formula; symmetry; observed; theory; result
LaAu2Ga2; P4/nmm; -; r²SCAN; "main component Vzz of the EFG tensor at La 4.73 ×10²¹ V/m²; La-site field-gradient asymmetry parameter 0.00; La quadrupolar coupling magnitude 23.6 MHz; maximum lanthanum nuclear quadrupole resonance (NQR) frequency 5.05 MHz"
BaRhGa4; Pmma; -; r²SCAN; "Drude plasma frequency 3.85 eV; root mean square (RMS) electron velocity on the Fermi surface 5.92 ×10⁵ m/s; ρλ 20.7 ×10⁻¹⁶ Ω m²; minimum plasma energy ħω_p 3.22 eV; maximum plasma energy ħω_p 4.44 eV; resistivity–mean free path product along the best axis 16.3 ×10⁻¹⁶ Ω m²"
Tl5Os2Br12; P-1; -; r2SCAN+rVV10; ΔEf -0.5 eV/atom
Ti3TaZn; C2/m; -; r²SCAN; "mean Ti Bader volume 13.3 Å³; mean Ta Bader volume 24.5 Å³; mean Zn Bader volume 19.8 Å³"
Sr2Pt4SbAs3; P-4m2; -; HSE; calculated energy gap 0.0 eV
BaAgTe2S4; I-42m; -; r2SCAN+rVV10; "R at λ = 450 nm 36 %; R at λ = 550 nm 40 %; R at λ = 633 nm 45 %; R at λ = 650 nm 45 %"
Rb3Ce2PaTe6; C2/m; -; r2SCAN+rVV10; ΔEf -1.5 eV/atom
YbFeB4; Pbam; -; r²SCAN; "mean Yb Bader volume 12.2 Å³; mean Fe Bader volume 9.5 Å³; mean B Bader volume 8.3 Å³"
TlSrVO4; P212121; -; r²SCAN; average electron effective mass 3.90 mₑ
MgZrIn; Amm2; -; r²SCAN; "R at λ = 450 nm 47 %; R at λ = 550 nm 49 %; R at λ = 633 nm 48 %; R at λ = 650 nm 49 %"
Ta3Ru2Pt; Pmma; -; r²SCAN; "5d-projected electron count per Ta site in the occupied bands 3.9; DOS-weighted average of E − EF over occupied Ta 5d states -3.04 eV; 4d-projected electron count per Ru site in the occupied bands 7.3; DOS-weighted average of E − EF over occupied Ru 4d states -3.06 eV; 5d-projected electron count per Pt site in the occupied bands 8.8; DOS-weighted average of E − EF over occupied Pt 5d states -4.56 eV"
Ba2Pd6BiAs; R-3m; -; r²SCAN; "Drude plasma frequency 2.71 eV; root mean square (RMS) electron velocity on the Fermi surface 3.46 ×10⁵ m/s; ρλ 25.4 ×10⁻¹⁶ Ω m²; minimum plasma energy ħω_p 2.20 eV; maximum plasma energy ħω_p 2.93 eV; resistivity–mean free path product along the best axis 22.5 ×10⁻¹⁶ Ω m²"
LiScCr2O8; I-4m2; -; r2SCAN shifted to the HSE06 gap; "long-wavelength refractive index 2.25; ε_inf 5.08; index of refraction at 589 nm 2.37; zero-frequency electronic birefringence Δn(0) 0.134; optical birefringence at 589 nm 0.140; Abbe number Vd 14"
Ca6Au2N3Cl; P-3m1; -; r2SCAN shifted to the HSE06 gap; "long-wavelength refractive index 2.83; ε_inf 8.01; index of refraction at 589 nm 3.53; zero-frequency electronic birefringence Δn(0) 0.142; optical birefringence at 589 nm 0.489; direct optical absorption onset E_onset at 1 μm⁻¹ 1.62 eV"
Y2Ir4ZnSi3; P-4m2; -; r²SCAN; "mean Y Bader volume 14.4 Å³; mean Ir Bader volume 23.6 Å³; mean Zn Bader volume 11.9 Å³; mean Si Bader volume 10.8 Å³"
TbOsB2; Pnma; -; r²SCAN; (ρλ)_max (worst transport axis) 37.8 ×10⁻¹⁶ Ω m²
Ba2YInO5; Cmc21; -; r²SCAN; average volume per atom 17 Å³/atom
K2MnInCl6; P-1; -; r2SCAN+U+rVV10; ΔEf -1.7 eV/atom
Au2GeTe2; P21/c; -; r2SCAN with spin–orbit coupling; "spin splitting ΔEVB 0.00 meV; linear spin-splitting coefficient for holes 0.00 eV Å; conduction-band spin splitting 0.00 meV; CB spin-splitting coefficient α 0.00 eV Å"
Cs2PaI4Br2; C2/m; -; r2SCAN+rVV10 shifted to the HSE06 gap; "refractive index at 589 nm at 45° to the c axis 1.84; refractive index n at 40° from [100] (λ = 589 nm) 1.88; refractive index at 589 nm for light polarized along b 1.89"
Mg2Pd2Zn3; C2/m; -; r²SCAN; "dNN(Zn–Zn) 2.59 angstrom; closest Pd–Zn contact distance 2.62 angstrom; dNN(Mg–Mg) 2.75 angstrom"
Y3In3TiSe8; R-3m; -; r2SCAN+rVV10; "interband ε2 at 3 eV 6.2; interband ε2 at 5 eV 12"
Sr3Mn2CmO8; Amm2; -; r2SCAN+U; average volume per atom 13 Å³/atom
NaAsS2; P21/c; band gap 2.23 eV; HSE; calculated energy gap 2.0 eV